DFT results

With PBEsol, we obtain for MgIn2HfO6 (space group R3) (remark: doubtful) a hole eff. mass (directional harmonic avg.) of 2.682 m_0.
In experiments on InGaO3 (P63/mmc), the volume is 11.42 Å³/atom (diffraction). With r2SCAN+D3(BJ), we obtain for InGaO3 (space group Cmc2_1) a mean atomic volume of 12.3 Å³ per atom.
With SevenNet-0 (machine-learned potential), we obtain for Ir2RhPt (space group I-4m2) a c44 of 99.36 GPa, a Poisson's ratio νH in the Hill approximation of 0.393, a polycrystalline P-wave velocity of 4.325 km/s, a S-wave velocity of the polycrystalline material of 1.817 km/s and a Debye temperature from elastic constants of 249.5 K.
Calculations on Mg2Cd3S4Se (space group Imm2) ((001) biaxial strain, ε = -0.75%) with PBEsol (remark: without LO-TO splitting) yield a highest phonon wavenumber at q = 0 (without LO–TO splitting) of 370 cm-1.